## Pb2HfRuO6 (I4/m), (100) surface, 8.5 Å film
HSE results
highest spin moment of any atom: 1.305 μ_B

## orthorhombic Cu4La2MgSi3 (C222, no. 21), Zn atom occupying a Si lattice site (5-fold site), substituted fraction x = 1/9
N12 results
energy of substitution: 1.40 eV

## AlAu2, film, in (001) orientation,, ≈11 Å thick, Au → Cu substitution at the outermost Au sites
r²SCAN results
calculated energy band gap: 0.00 eV

## L12 Pt3Zr (Pm-3m, no. 221)
r²SCAN results
unit-cell parameter a: 4.022 Å
D_calc: 17.26 g/cm^3
mean nearest-neighbour (NN) spacing: 2.844 Å
minimum atomic pair distance r_min: 2.844 Å
lab value: a = 3.99 Å

## LaTaN2O (Pbcm), (010) surface, 5.6 Å film
vdW-DF results
valence band maximum below the vacuum level: 4.33 eV

## orthorhombic AuAgK2S2 (Amm2, no. 38)
r²SCAN results
mean atomic volume: 25.4 Å^3/atom

## Sn2HfS3Se3, 2D sheet
HISS results
calculated largest spacing between adjacent energy levels near the Fermi level: 1.610 eV
calculated E_gap (HOMO-LUMO): 1.610 eV

## (11-20) rhombohedral SnAu2Sb surface (R3m, no. 160), 4.1 Å thick film
MS-B86bl results
remark: doubtful: it includes the strain energy of another functional's geometry
surface energy σ: 0.46 J/m2

## Hg3S2Se (Cmc21), (010) surface, 3.6 Å film
HSE results
calculated minimum direct band gap: 1.681 eV

## hexagonal Ir (P63/mmc, no. 194)
GGA-PBEsol results
mean atomic volume: 14.1 Å^3/atom
lab value: Ir (Fm-3m): volume 14.15 Å³/atom (diffraction)

## Sr2Ag3Zn (Fmmm), Na substituting for Sr (next to 8 Ag and 4 Zn), 1 in 12
r²SCAN results
unit-cell parameter a: 8.325 Å
lattice parameter b: 9.303 Å
lattice constant c: 16.16 Å
mean dopant–neighbour distance over the 12 closest atoms: 3.343 Å
lattice volume change on a per-atom basis: -1.042 %

## BaAg2InSe4 (I-42m), neutral Ba vacancy, 32-atom cell, from the pure elements
r²SCAN results
defect formation energy: 6.69 eV

## wurtzite-stannite SnHgAg2Se4
GGA-PBEsol results
formation energy per atom: -0.20 eV atom⁻¹

## rhombohedral Sn2ScLa3Sr2O12 (R3, no. 146)
r²SCAN results
formation energy per atom: -3.12 eV atom⁻¹

## (10-10) trigonal Sn2CuNi surface (P-3m1, no. 164), 13.9 Å thick film
HSE results
remark: doubtful: it includes the strain energy of another functional's geometry
surface energy σ: 1.11 J/m2

## tetragonal SnIr2Ti2 (P4/mbm, no. 127)
rMS-RPBEl results
N(E) within ~0.4 eV of E_F: 0.401 states/eV per atom